Calculated properties

Li<sub>4</sub>Sn<sub>3</sub>O<sub>8</sub> (space group R-3m); HSE06; cell volume per atom: 11.3 Å^3/atom
CaCuCd<sub>2</sub> (space group Cmcm); r²SCAN; cell volume per atom: 21.3 Å^3/atom
SrWN<sub>3</sub> (space group P1); r2SCAN+rVV10; cell volume per atom: 14.2 Å^3/atom
TaS<sub>2</sub> (space group P6<sub>3</sub>/mmc); r²SCAN; cell volume per atom: 20.5 Å^3/atom; vs experiment: volume = 19.18 Å³/atom (diffraction)
ZnHPO<sub>4</sub>·H<sub>2</sub>O (space group P-1); r2SCAN+rVV10; cell volume per atom: 9.4 Å^3/atom
Pb2TeS (space group R-3m); HSE06; cell volume per atom: 30.4 Å^3/atom
CaIrB (space group Cmce); r²SCAN; cell volume per atom: 18.0 Å^3/atom
SrVO<sub>2</sub>(PO<sub>4</sub>) (space group P2<sub>1</sub>/c); r²SCAN; cell volume per atom: 12.7 Å^3/atom; vs experiment: volume = 12.65 Å³/atom (diffraction)
Sc<sub>7</sub>In<sub>3</sub> (space group Cmmm); r²SCAN; cell volume per atom: 23.1 Å^3/atom
CaTeO<sub>3</sub> (space group P2<sub>1</sub>); HSE06; cell volume per atom: 17.7 Å^3/atom; vs experiment: volume = 17.48 Å³/atom (diffraction)
Zn<sub>2</sub>GeS<sub>4</sub> (space group I-42m); HSE06; cell volume per atom: 21.7 Å^3/atom
Ba2PdSn3 (space group Fmmm); r²SCAN; cell volume per atom: 33.2 Å^3/atom
Zn4TeSe2S (space group I-42m); r²SCAN; cell volume per atom: 23.2 Å^3/atom
TiNbTc<sub>2</sub> (space group Fm-3m); r²SCAN; cell volume per atom: 15.4 Å^3/atom
LaNi<sub>2</sub>Si (space group Cmcm); r²SCAN; cell volume per atom: 17.2 Å^3/atom; vs experiment: LaNi2Si (R-3m): volume = 17.63 Å³/atom (293 K, diffraction)
ScPdBC (space group P4/nmm); r²SCAN; cell volume per atom: 12.4 Å^3/atom
Ca<sub>2</sub>Ru<sub>5</sub>Ga<sub>9</sub> (space group I4/mmm); r²SCAN; cell volume per atom: 15.8 Å^3/atom
BaZr(BO<sub>3</sub>)<sub>2</sub> (space group R-3c); r²SCAN; cell volume per atom: 13.2 Å^3/atom; vs experiment: BaZr(BO3)2 (R3c): volume = 13.07 Å³/atom (diffraction)
K3GaS3 (space group P21/c); r²SCAN; cell volume per atom: 27.9 Å^3/atom
HgBeSi<sub>2</sub>N<sub>4</sub> (space group I-4); r²SCAN; cell volume per atom: 10.3 Å^3/atom
TiNi<sub>7</sub> (space group P4/mmm); r²SCAN; cell volume per atom: 11.0 Å^3/atom
orthorhombic MnCoSi (space group Pnma); r²SCAN; cell volume per atom: 12.0 Å^3/atom; vs experiment: volume = 12.27 Å³/atom (diffraction)
Ba3Lu2O6 (space group I4/mmm); r²SCAN; cell volume per atom: 18.0 Å^3/atom
Sr<sub>4</sub>Ir<sub>6</sub>O<sub>19</sub> (space group I23); r²SCAN; cell volume per atom: 13.8 Å^3/atom
Cs<sub>4</sub>Ti<sub>3</sub>S<sub>14</sub> (space group C2/c); r2SCAN+rVV10; cell volume per atom: 26.8 Å^3/atom; vs experiment: volume = 26.74 Å³/atom (153 K, diffraction)
NaMoN<sub>2</sub> (space group Pbca); r²SCAN; cell volume per atom: 14.9 Å^3/atom
BaCuScTe3 (space group Cmcm); r²SCAN; cell volume per atom: 29.6 Å^3/atom
ScTe (space group P63/mmc); r²SCAN; cell volume per atom: 25.4 Å^3/atom; vs experiment: volume = 24.71 Å³/atom (293 K, diffraction)
Tl<sub>2</sub>In (space group Cmmm); r²SCAN; cell volume per atom: 28.9 Å^3/atom
PtSnO<sub>4</sub> (space group I4<sub>1</sub>md); HSE06; cell volume per atom: 11.3 Å^3/atom
Pt<sub>3</sub>Ga<sub>7</sub> (space group Im-3m); r²SCAN; cell volume per atom: 17.0 Å^3/atom
Y<sub>2</sub>ScGe<sub>2</sub> (space group P4/mbm); optB86b-vdW; cell volume per atom: 22.5 Å^3/atom